DFT results

DFT-PBEsol gives RbCO3 (space group R-3c) a polycrystalline shear modulus in the Voigt-Reuss-Hill approximation of 4.49 GPa, a Hill Young's modulus E_H of 12.24 GPa, an elastic stiffness constant C11 of 25.97 GPa, an elastic stiffness constant C12 of 11.81 GPa, an elastic stiffness constant C13 of 12.52 GPa and an elastic stiffness constant C33 of 14.48 GPa. DFT-PBEsol predicts that rock-salt calcium telluride has a polycrystalline shear modulus in the Voigt-Reuss-Hill approximation of 25.37 GPa, a Hill Young's modulus E_H of 62.99 GPa, an elastic stiffness constant C11 of 94.09 GPa, an elastic stiffness constant C12 of 13.85 GPa, an elastic stiffness constant C44 of 18.51 GPa and a Poisson's ratio (Hill) of 0.241. DFT-PBEsol gives ordered Mg0.25Cd0.25Hg0.5Se0.25Te0.75 (space group #8) a polycrystalline shear modulus in the Voigt-Reuss-Hill approximation of 12.60 GPa, a Hill Young's modulus E_H of 34.31 GPa, a Γ-point frequency of the computational cell's topmost phonon branch of 266.3 cm⁻¹, an E_mix (ref. MgCd3SeTe3 and MgHg3SeTe3, both Cm) of -2.467 meV per atom, a Poisson's ratio (Hill) of 0.361 and a longitudinal wave velocity of the polycrystalline aggregate of 3.019 km s⁻¹. MACE-MPA-0 (machine-learned potential) predicts that Sr2PtO4 (space group #65) has a polycrystalline shear modulus in the Voigt-Reuss-Hill approximation of 37.06 GPa, a Hill Young's modulus E_H of 96.84 GPa, a Poisson's ratio (Hill) of 0.307, a longitudinal wave velocity of the polycrystalline aggregate of 4.685 km s⁻¹, a transverse acoustic velocity v_T in polycrystalline form of 2.474 km s⁻¹ and a θ_D from elastic constants of 320.1 K. MACE-MPA-0 (machine-learned potential) gives MgRh3B (space group #221) a polycrystalline shear modulus in the Voigt-Reuss-Hill approximation of 81.73 GPa, a Hill Young's modulus E_H of 211.3 GPa, an elastic stiffness constant C11 of 320.6 GPa, an elastic stiffness constant C12 of 94.78 GPa, an elastic stiffness constant C44 of 65.67 GPa and a Poisson's ratio (Hill) of 0.293. PET-OMat-S (machine-learned potential) predicts that MgSn4Se5 (space group #166) has a polycrystalline shear modulus in the Voigt-Reuss-Hill approximation of 22.95 GPa, a Hill Young's modulus E_H of 59.60 GPa, an elastic stiffness constant C11 of 73.78 GPa, an elastic stiffness constant C12 of 29.72 GPa, an elastic stiffness constant C13 of 40.96 GPa and an elastic stiffness constant C33 of 73.84 GPa. PET-OMat-S (machine-learned potential) predicts that Mg2ZrCu (space group #139) has a polycrystalline shear modulus in the Voigt-Reuss-Hill approximation of 35.54 GPa, a Hill Young's modulus E_H of 90.50 GPa, an elastic stiffness constant C11 of 109.3 GPa, an elastic stiffness constant C12 of 43.03 GPa, an elastic stiffness constant C13 of 52.86 GPa and an elastic stiffness constant C33 of 84.58 GPa. DFT-PBEsol gives CsNaLiSb (space group #160) a polycrystalline shear modulus in the Voigt-Reuss-Hill approximation of 6.35 GPa, a Hill Young's modulus E_H of 16.37 GPa, an elastic stiffness constant C11 of 36.11 GPa, an elastic stiffness constant C12 of 6.98 GPa and an elastic stiffness constant C13 of 3.38 GPa. DFT-PBEsol predicts that LaZrPd2Sb2 (space group P-3m1) has a polycrystalline shear modulus in the Voigt-Reuss-Hill approximation of 39.79 GPa, a Hill Young's modulus E_H of 105.8 GPa, an elastic stiffness constant C11 of 197.3 GPa, an elastic stiffness constant C12 of 86.24 GPa, an elastic stiffness constant C13 of 69.97 GPa and an elastic stiffness constant C33 of 120.2 GPa. SevenNet-0 (machine-learned potential) predicts that MgCdZn4Te6 (space group P3m1) has a polycrystalline shear modulus in the Voigt-Reuss-Hill approximation of 13.78 GPa, a Hill Young's modulus E_H of 37.10 GPa, an elastic stiffness constant C11 of 62.10 GPa, an elastic stiffness constant C12 of 31.00 GPa, an elastic stiffness constant C13 of 27.50 GPa and an elastic stiffness constant C33 of 66.26 GPa. SevenNet-0 (machine-learned potential) gives ordered Ba1.5Sr0.5Ag2Se3 (space group #8) a polycrystalline shear modulus in the Voigt-Reuss-Hill approximation of 15.01 GPa, a Hill Young's modulus E_H of 39.74 GPa, a Γ-point frequency of the computational cell's topmost phonon branch of 145.8 cm⁻¹, an E_mix (ref. Ba2Ag2Se3 and Sr2Ag2Se3, both C2/m) of -5.671 meV per atom, a Poisson's ratio (Hill) of 0.324 and a longitudinal wave velocity of the polycrystalline aggregate of 3.141 km s⁻¹. optPBE-vdW predicts that copper selenophosphate (space group #121) has a polycrystalline shear modulus in the Voigt-Reuss-Hill approximation of 24.08 GPa, a Hill Young's modulus E_H of 63.74 GPa, an elastic stiffness constant C11 of 81.11 GPa, an elastic stiffness constant C12 of 48.49 GPa, an elastic stiffness constant C13 of 51.28 GPa and an elastic stiffness constant C33 of 77.60 GPa. PET-OMat-S+D3(BJ) (machine-learned potential) gives ordered SbTeI0.75Cl0.25 (space group #8) a polycrystalline shear modulus in the Voigt-Reuss-Hill approximation of 11.17 GPa, a Hill Young's modulus E_H of 28.50 GPa and a Poisson's ratio (Hill) of 0.276. PET-OMat-S (machine-learned potential) gives Sr4Mn4SnGe3 (space group I4mm) (remark: not the ground state) a polycrystalline shear modulus in the Voigt-Reuss-Hill approximation of 23.59 GPa, a Hill Young's modulus E_H of 52.19 GPa, a Γ-point frequency of the computational cell's topmost phonon branch of 214.9 cm⁻¹, a Poisson's ratio (Hill) of 0.106, a longitudinal wave velocity of the polycrystalline aggregate of 3.274 km s⁻¹ and a transverse acoustic velocity v_T in polycrystalline form of 2.173 km s⁻¹. PET-MAD-S 1.6 (machine-learned potential) predicts that Ir2CuAl (space group #99) has a polycrystalline shear modulus in the Voigt-Reuss-Hill approximation of 96.49 GPa, a Hill Young's modulus E_H of 253.2 GPa, an elastic stiffness constant C11 of 307.6 GPa, an elastic stiffness constant C12 of 172.9 GPa, an elastic stiffness constant C13 of 201.5 GPa and an elastic stiffness constant C33 of 258.9 GPa. MACE-MPA-0 (machine-learned potential) gives ordered PrMn2Si1.5Ge0.5 (space group #38) a polycrystalline shear modulus in the Voigt-Reuss-Hill approximation of 61.62 GPa, a Hill Young's modulus E_H of 150.6 GPa, a Γ-point frequency of the computational cell's topmost phonon branch of 314.7 cm⁻¹, an E_mix (ref. PrMn2Si2 and PrMn2Ge2, both I4/mmm) of 2.731 meV per atom, a Poisson's ratio (Hill) of 0.222 and a longitudinal wave velocity of the polycrystalline aggregate of 5.221 km s⁻¹. MACE-MPA-0 (machine-learned potential) predicts that Mg3Sc2Rh (space group P4/mmm) has a polycrystalline shear modulus in the Voigt-Reuss-Hill approximation of 23.87 GPa, a Hill Young's modulus E_H of 62.17 GPa, an elastic stiffness constant C11 of 89.79 GPa, an elastic stiffness constant C12 of 32.65 GPa, an elastic stiffness constant C13 of 43.41 GPa and an elastic stiffness constant C33 of 59.41 GPa. MACE-MPA-0 (machine-learned potential) gives CrWMo2Pt8 (space group #139) a polycrystalline shear modulus in the Voigt-Reuss-Hill approximation of 89.36 GPa, a Hill Young's modulus E_H of 239.3 GPa, a Γ-point frequency of the computational cell's topmost phonon branch of 229.5 cm⁻¹, a Poisson's ratio (Hill) of 0.339, a longitudinal wave velocity of the polycrystalline aggregate of 4.513 km s⁻¹ and a transverse acoustic velocity v_T in polycrystalline form of 2.229 km s⁻¹. PET-MAD-S 1.6 (machine-learned potential) gives Y2ZnSi2 (space group #71) a polycrystalline shear modulus in the Voigt-Reuss-Hill approximation of 55.76 GPa, a Hill Young's modulus E_H of 133.0 GPa, a Poisson's ratio (Hill) of 0.192, a longitudinal wave velocity of the polycrystalline aggregate of 5.458 km s⁻¹, a transverse acoustic velocity v_T in polycrystalline form of 3.368 km s⁻¹ and a θ_D from elastic constants of 406.0 K. PET-MAD-S 1.6 (machine-learned potential) predicts that ordered Cd0.4Mg0.6S0.6Se0.4 (space group #160) has a polycrystalline shear modulus in the Voigt-Reuss-Hill approximation of 18.30 GPa, a Hill Young's modulus E_H of 49.36 GPa, an elastic stiffness constant C11 of 80.34 GPa, an elastic stiffness constant C12 of 44.86 GPa, an elastic stiffness constant C13 of 37.42 GPa and an elastic stiffness constant C33 of 88.05 GPa. PET-MAD-S 1.6 (machine-learned potential) predicts that Ag2CuZn (space group #99) has a polycrystalline shear modulus in the Voigt-Reuss-Hill approximation of 31.21 GPa, a Hill Young's modulus E_H of 84.46 GPa, an elastic stiffness constant C11 of 142.9 GPa, an elastic stiffness constant C12 of 63.46 GPa, an elastic stiffness constant C13 of 88.53 GPa and an elastic stiffness constant C33 of 101.6 GPa. MACE-MPA-0 (machine-learned potential) predicts that LiTiPtTl (space group #216) has a polycrystalline shear modulus in the Voigt-Reuss-Hill approximation of 49.96 GPa, a Hill Young's modulus E_H of 133.8 GPa, an elastic stiffness constant C11 of 171.9 GPa, an elastic stiffness constant C12 of 122.7 GPa, an elastic stiffness constant C44 of 80.01 GPa and a Poisson's ratio (Hill) of 0.340. PET-OMat-S (machine-learned potential) predicts that BaCa2Mg6Sb6 (space group #162) has a polycrystalline shear modulus in the Voigt-Reuss-Hill approximation of 23.59 GPa, a Hill Young's modulus E_H of 58.45 GPa, a Γ-point frequency of the computational cell's topmost phonon branch of 246.2 cm⁻¹, an E_mix (ref. CaMg2Sb2 and BaMg2Sb2, both P-3m1) of 15.71 meV per atom, a Poisson's ratio (Hill) of 0.239 and a longitudinal wave velocity of the polycrystalline aggregate of 4.155 km s⁻¹. PET-OMAD-S (machine-learned potential) predicts that Sn3C5 (space group P-43m) has a polycrystalline shear modulus in the Voigt-Reuss-Hill approximation of 104.9 GPa, a Hill Young's modulus E_H of 262.4 GPa, a Γ-point frequency of the computational cell's topmost phonon branch of 746.3 cm⁻¹, a ΔH_mix from the Fd-3m end members C and Sn of 1055 meV per atom, a Poisson's ratio (Hill) of 0.251 and a longitudinal wave velocity of the polycrystalline aggregate of 6.823 km s⁻¹. MACE-MPA-0 (machine-learned potential) predicts that ordered MgCuAs0.25P0.75 (space group #107) has a polycrystalline shear modulus in the Voigt-Reuss-Hill approximation of 39.40 GPa, a Hill Young's modulus E_H of 103.7 GPa, a Γ-point frequency of the computational cell's topmost phonon branch of 298.9 cm⁻¹, an E_mix (ref. MgCuAs and MgCuP, both P4/nmm) of 4.362 meV per atom, a Poisson's ratio (Hill) of 0.316 and a longitudinal wave velocity of the polycrystalline aggregate of 5.628 km s⁻¹. GAM gives CrSi2 (space group Fddd) a polycrystalline shear modulus in the Voigt-Reuss-Hill approximation of 207.5 GPa, a Hill Young's modulus E_H of 498.0 GPa, a Poisson's ratio (Hill) of 0.200, a longitudinal wave velocity of the polycrystalline aggregate of 10.08 km s⁻¹ and a transverse acoustic velocity v_T in polycrystalline form of 6.169 km s⁻¹. As measured, CrSi2 (P6222) has a shear modulus of 153.3 GPa (single crystal), a Young's modulus of 347 GPa and a Poisson's ratio of 0.16 (single crystal). PET-OMat-S (machine-learned potential) predicts that TiTa2Mo6 (space group #162) has a polycrystalline shear modulus in the Voigt-Reuss-Hill approximation of 75.96 GPa, a Hill Young's modulus E_H of 204.4 GPa, an elastic stiffness constant C11 of 323.2 GPa, an elastic stiffness constant C12 of 167.6 GPa, an elastic stiffness constant C13 of 178.9 GPa and an elastic stiffness constant C33 of 286.3 GPa. PET-OMAD-S (machine-learned potential) gives Bi2ScAlO6 (space group #146) a polycrystalline shear modulus in the Voigt-Reuss-Hill approximation of 56.75 GPa, a Hill Young's modulus E_H of 146.8 GPa, a Γ-point frequency of the computational cell's topmost phonon branch of 684.8 cm⁻¹, an E_mix (ref. BiAlO3 and BiScO3, both R3c) of 6.993 meV per atom, a Poisson's ratio (Hill) of 0.294 and a longitudinal wave velocity of the polycrystalline aggregate of 4.942 km s⁻¹. SevenNet-l3i5 (machine-learned potential) gives Ta5Mn (space group #123) a polycrystalline shear modulus in the Voigt-Reuss-Hill approximation of 35.90 GPa, a Hill Young's modulus E_H of 102.0 GPa, an elastic stiffness constant C11 of 275.6 GPa, an elastic stiffness constant C12 of 185.7 GPa, an elastic stiffness constant C13 of 187.3 GPa and an elastic stiffness constant C33 of 257.0 GPa. DFT-PBEsol predicts that CaHgF4 (space group #123) has a polycrystalline shear modulus in the Voigt-Reuss-Hill approximation of 25.13 GPa, a Hill Young's modulus E_H of 69.19 GPa, a Γ-point frequency of the computational cell's topmost phonon branch of 377.4 cm⁻¹, an E_mix (ref. CaF2 and HgF2, both Fm-3m) of 1.600 meV per atom, a Poisson's ratio (Hill) of 0.377 and a longitudinal wave velocity of the polycrystalline aggregate of 4.469 km s⁻¹. PET-OMAD-S (machine-learned potential) predicts that LaCuAl5 (space group #123) has a polycrystalline shear modulus in the Voigt-Reuss-Hill approximation of 36.86 GPa, a Hill Young's modulus E_H of 95.11 GPa, an elastic stiffness constant C11 of 129.4 GPa, an elastic stiffness constant C12 of 41.99 GPa, an elastic stiffness constant C13 of 53.78 GPa and an elastic stiffness constant C33 of 121.5 GPa. PET-OMAD-S (machine-learned potential) gives Ca2NiSbO6 (space group Fm-3m) a polycrystalline shear modulus in the Voigt-Reuss-Hill approximation of 63.24 GPa, a Hill Young's modulus E_H of 167.9 GPa, an elastic stiffness constant C11 of 302.4 GPa, an elastic stiffness constant C12 of 92.67 GPa, an elastic stiffness constant C44 of 44.52 GPa and a Γ-point frequency of the computational cell's topmost phonon branch of 742.7 cm⁻¹.